Computed values

Crystal, Space group, System, Functional, Remark, Result, measured
GaAl2BN4, Pm, -, PET-OMat-S (machine-learned potential), -, mean atomic volume 9.7 Å³/atom, -
MgNi3O4, R-3m, "+2.4% biaxial strain in the (11-20) plane, other dimensions held", PET-OMat-S (machine-learned potential), -, strain energy 14.02 meV atom⁻¹; mean in-plane stress σ_∥ (positive = tensile) 9.515 GPa, -
orthorhombic calcium chloride, Pnnm, (010) in-plane biaxial strain of +1.2%, DFT (PBE), doubtful: the cell may not be fully relaxed, mean atomic volume 29.3 Å³/atom, unstrained CaCl2 (Pnnm): volume = 28.09 Å³/atom (diffraction)
L1₁-ordered PtCu, -, (0001) in-plane biaxial strain of -0.5%, DFT (r2SCAN), -, mean atomic volume 13.6 Å³/atom, -
rock-salt vanadium nitride, Fm-3m, -, DFT (LDA), -, mean atomic volume 8.3 Å³/atom, "volume = 8.82 Å³/atom (293 K, diffraction)"
Mg3H4O5, P-3m1, -1% uniaxial strain along [1-100], rev-vdW-DF2, -, mean atomic volume 8.3 Å³/atom, -
Ta3Mo2, Fmmm, cell parameters taken from W3Mo2, DFT (PBEsol), -, calculated band-gap energy 0.00 eV, -
Pt2Ni2SiGe3, Pm, -, DFT (r2SCAN), -, density of states within about 0.2 eV of the Fermi energy 0.300 states/eV per atom, -
cubic spinel cadmium indate, -, -, MACE-MPA-0 (machine-learned potential), -, formation energy per atom -1.61 eV per atom, -
GeHfO4, Cmmm, -, PW91, -, calculated band-gap energy 1.51 eV, -
VZrTiN3, P3m1, +3% shear strain between [11-20] and [0001], DFT (PBEsol), -, average nearest-neighbor distance 2.092 Å; minimum first-shell coordination distance d_min of V 2.052 Å; d_max from V to its first coordination shell 2.123 Å, -
Al4PAs2Sb, Pm, -, DFT (PBE), doubtful, conduction-band effective mass 0.21 m₀, -
ZnCdB4H16, Cmm2, -, DFT (LDA), doubtful: it includes the strain energy of another functional's geometry, formation energy per atom -0.09 eV per atom, -
aluminum nitride, P-6m2, -, r²SCAN+D3(BJ), -, energy difference ΔE with respect to the wurtzite phase 869.4 meV atom⁻¹, -
K2BiAsSnS6, P3, "(0001) in-plane biaxial strain of +3%, no out-of-plane cell relaxation", HSE06@PBE, -, calculated band-gap energy 1.64 eV, -
Sn2CGe, P-4m2, -, DFT (r2SCAN), -, frequency of the lowest Γ-point optical mode (negative values denote imaginary frequencies) 77.06 cm-1, -
Zr2TiO6, P-3m1, -, SevenNet-0 (machine-learned potential), -, mean atomic volume 10.7 Å³/atom, -
magnesium bromide, -, two-dimensional (2D) nanosheet, DFT (LDA), -, conduction-band effective mass 0.38 m₀, -
rock-salt HfN, Fm-3m, -, DFT (r2SCAN), doubtful: two programs disagree under PBEsol, mean atomic volume 11.5 Å³/atom, volume = 11.53 Å³/atom (diffraction)
Nb3Sn, Pm-3m, -1% biaxial strain in the (111) plane, DFT (r2SCAN), doubtful, ⟨v_F⟩ 3.081 10⁵ m/s, -
TiNbMo2, Imm2, -, DFT (PBEsol), -, formation energy per atom -0.13 eV per atom, -
InGa2AlO6, R3, (0001) in-plane biaxial strain of +1.2%, SevenNet-0 (machine-learned potential), -, mean atomic volume 10.6 Å³/atom, -
antimony trisulfide, -, "two-dimensional (2D) nanosheet, uniaxially strained by +1.6% along a shortest lattice vector", DFT (PBE), -, strain energy 1.290 meV atom⁻¹; 2D uniaxial stress σ (positive in tension) 1.120 N/m, -
ordered CdSe0.5Te0.5, R3m, (0001) in-plane biaxial strain of -1.5%, vdW-DF2, -, frequency of the lowest Γ-point optical mode (negative values denote imaginary frequencies) 31.41 cm-1, -